## Na2PdC2 (#70)
r²SCAN+rVV10 results
calculated band gap: 1.45 eV
experiment: Na2PdC2 (P-3m1): smallest direct gap 2.09 eV (powder, diffuse reflectance)

## Sr2IrTaO6 (#87)
r2SCAN meta-GGA results
magnetic moment: 0.00 μB/atom

## PtAsP (P213)
HSE06 hybrid DFT results
calculated least direct gap: 1.79 eV

## Y3SbSe6 (#11)
r²SCAN+D4 results
formation energy: -1.65 eV/atom

## AgCO3 (#12)
optB86b-vdW results
density: 4.42 g/cm³
energy above competing phases: 84 meV/atom

## Fe5Al4 (#139)
r2SCAN meta-GGA results
magnetic moment: 1.38 μB/atom

## Li4AgSbS4 (#11)
r2SCAN meta-GGA results
density: 3.33 g/cm³
energy above competing phases: 50 meV/atom
cohesive energy: 3.32 eV/atom

## uranium dibismuthide (#129)
r²SCAN+rVV10 results
magnetic moment: 0.00 μB/atom